Task: estimate the r²SCAN result for Nb₂LaSrO₃N₃(210) [Pmc2₁, orthorhombic].
Answer: surface formation energy 1.22 J/m2

Task: estimate the r²SCAN result for TaIrRbO₆ [Imm2, orthorhombic].
Answer: average volume per atom 15.2 Å^3/atom

Task: estimate the r²SCAN result for Be₃SrO₄ [P-62c, hexagonal] (temperature: 300).
Answer: lattice thermal conductivity along the most conductive direction at 300 K (BTE, r2SCAN) 9.30 W m⁻¹ K⁻¹, κL (avg., isotopically pure, 300 K, r2SCAN-BTE) 9.20 W m⁻¹ K⁻¹, τ_4ph⁻¹/τ_tot⁻¹ for heat-carrying modes (r2SCAN-BTE, T = 300 K) 7.0 %, phonon mean-free-path at a normalised accumulated thermal conductivity of 0.5 at 300 K (Peierls–Boltzmann equation, r²SCAN) 10.1 nm, κL along a at 300 K (BTE, r2SCAN) 9.30 W m⁻¹ K⁻¹ and lattice thermal conductivity along the b axis at 300 K (BTE, r2SCAN) 9.30 W m⁻¹ K⁻¹

Q: What does Boltzmann equation in PET-OMat, on a structure that the potential relaxed and DFT didn't give for Lu3CrO6 [Ia-3] (temperature: 300)?
A: The coherence fraction κC/κL at 300 K (MLIP, BTE) is 5.33 %, the fractional four-phonon scattering rate Γ4/Γ_tot of heat-carrying phonons at 300 K from the Boltzmann transport equation (BTE) using an ML interatomic potential is 2.2 %, the mean free path above which phonons carry half of the heat at 300 K (Boltzmann transport, machine-learned potential) is 104.2 nm, the aa component of the lattice thermal conductivity tensor at 300 K (phonon Boltzmann equation, ML interatomic potential) is 9.63 W m⁻¹ K⁻¹, the BTE-calculated LTC along the b axis at 300 K using a machine-learning force field (MLFF) is 9.63 W m⁻¹ K⁻¹ and the κL along c at 300 K (MLIP-BTE) is 9.63 W m⁻¹ K⁻¹.

Task: estimate the r²SCAN result for ScTiN2 [P63/mmc].
Answer: net magnetic moment μ 0.00 Bohr magnetons per atom

Q: What does r²SCAN give for Nb₃HfC₄(01-13) [P-3m1, trigonal]?
A: The surface formation energy is 2.41 J/m2.

Q: What does HSE give for NbTaCa₂O₄F₂ [Ima2, orthorhombic]?
A: The computed smallest direct band-gap energy Eg,dir is 2.59 eV.

Q: What does r²SCAN give for aluminum orthoborate [C2/c, monoclinic]?
A: The calculated density is 3.55 g/cm³, the energy above the lowest-energy combination of other phases is 54 meV/atom and the cohesive energy of the solid is 6.56 eV atom⁻¹.

Q: What does r²SCAN give for the (01-1) surface of In2B3Se3 [P-1] (remark: perhaps lowered by a distortion)?
A: The surface formation energy is 0.14 J/m2.

Q: What does r2SCAN+rVV10 give for the (100) surface of Rb4O [I4/mmm]?
A: The WF is 2.00 eV.

Task: estimate the r2SCAN+rVV10 result for WTaAs₂ [P-6m2, hexagonal].
Answer: calculated density 12.88 g/cm³, energy above the lowest-energy combination of other phases 154 meV/atom, cohesive energy of the solid 5.96 eV atom⁻¹ and N(EF) 0.47 per eV per atom

Task: estimate the r²SCAN result for V₃O₄ [I-43m, cubic].
Answer: computed band gap Eg 0.36 eV

Q: What does r²SCAN give for TaC [P63/mmc]?
A: The average volume per atom is 11.2 Å^3/atom.
Experiment gives TaC (Fm-3m) a volume of 11.04 Å³/atom (diffraction).

Task: estimate the optB86b-vdW result for germanium disulfide [P4₂/nmc, tetragonal].
Answer: average volume per atom 22.7 Å^3/atom
In experiments on GeS2 (I-42d), the volume is 22.88 Å³/atom (diffraction).

Q: What does r²SCAN give for TaZr₃O₃NS₄ [P2₁, monoclinic]?
A: The static εr is 18.3.

Q: What does r²SCAN give for Al₇Co₉ [Pm-3m, cubic]?
A: The formation energy from the elements is -0.44 eV atom⁻¹.

Task: estimate the r2SCAN+U result for MnNiF₆ [R-3, rhombohedral].
Answer: computed band gap Eg 2.71 eV

Task: estimate the r2SCAN+rVV10 result for Bi₆SnSb₂Se [C2, monoclinic].
Answer: B0 41 GPa

Q: What does r2SCAN+rVV10 give for Bi₈Ba₇O₂₄ [R32, rhombohedral]?
A: The net magnetic moment μ is 0.00 Bohr magnetons per atom.

Task: estimate the r2SCAN+rVV10 result for Sn₂Zn₂As₃P [C2, monoclinic].
Answer: lattice thermal conductivity along the most conductive direction at 300 K (BTE, r2SCAN) 19.40 W m⁻¹ K⁻¹

Task: estimate the r²SCAN result for HfCa₃As₂F₄ [P-3m1, trigonal].
Answer: net magnetic moment μ 0.00 Bohr magnetons per atom

Task: estimate the r²SCAN result for FeCrB₄(101) [Pmmn, orthorhombic].
Answer: WF 4.28 eV

Q: What does r²SCAN give for the (113) surface of Be2Si5N8 [P-42m] (remark: may be polar)?
A: The surface formation energy is 3.20 J/m2.

Q: What does r²SCAN give for ThSe [Fm-3m]?
A: The calculated density is 9.84 g/cm³, the energy above the lowest-energy combination of other phases is 8 meV/atom, the cohesive energy of the solid is 5.94 eV atom⁻¹ and the N(EF) is 0.72 per eV per atom.
Experimentally, it has a density of 10.18 g/cm³ (NaCl type, X-ray density, X-ray diffraction).

Q: What does HSE give for SmPaO4 [P4/mmm] (remark: 4f moments left out)?
A: The net magnetic moment μ is 0.00 Bohr magnetons per atom.

Q: What does G0W0@r2SCAN, before the exciton give for antifluorite beryllium carbide?
A: The one-shot GW bandgap before subtracting the exciton binding energy is 2.22 eV.

Q: What does r2SCAN+rVV10 give for AlK₂OHF₅ [P2, monoclinic]?
A: The formation energy from the elements is -2.95 eV atom⁻¹.

Task: estimate the r²SCAN result for half-Heusler AlLiSi(110).
Answer: surface formation energy 0.93 J/m2

Task: estimate the HSE result for Al₂MgSiP₄ [Pmn2₁, orthorhombic].
Answer: computed smallest direct band-gap energy Eg,dir 2.70 eV, calculated density 2.31 g/cm³ and energy above the lowest-energy combination of other phases 6 meV/atom

Task: estimate the GGA-PBEsol result for Ga₉Cu₃₇Si₆ [R3m, rhombohedral] (wavelength: 633, thickness: 10).
Answer: minimum plasma energy over polarizations 3.25 eV, intermediate-to-maximum principal plasma frequency ratio 0.98, power reflection coefficient at 633 nm 70 %, localised surface plasmon Q factor (−ε1/ε2) for 633 nm light 0.56, CIE 1976 lightness (L*) 86 and a* value 0.00

Task: estimate the HSE result for TiGe₂O₆ [Cmmm, orthorhombic] (temperature: 300, grain: 20).
Answer: HSE06 BTE lattice thermal conductivity κL in the best-conducting direction at 300 K 30.92 W m⁻¹ K⁻¹, HSE06-BTE average κ_lat at 300 K with no isotope scattering 21.25 W m⁻¹ K⁻¹, Γ_4ph/Γ_total of heat-carrying modes (300 K, BTE, HSE06) 5.1 %, HSE06 BTE mean free path Λ50 at 50% thermal conductivity accumulation at 300 K 40.0 nm, κ_lat (a axis, 300 K, HSE06 BTE) 16.55 W m⁻¹ K⁻¹ and κ_lat along the b axis at 300 K from the phonon Boltzmann equation in HSE06 14.89 W m⁻¹ K⁻¹

Task: estimate the r²SCAN result for beta-manganese selenide.
Answer: average volume per atom 24.9 Å^3/atom
Experiment gives it a volume of 24.64 Å³/atom (diffraction).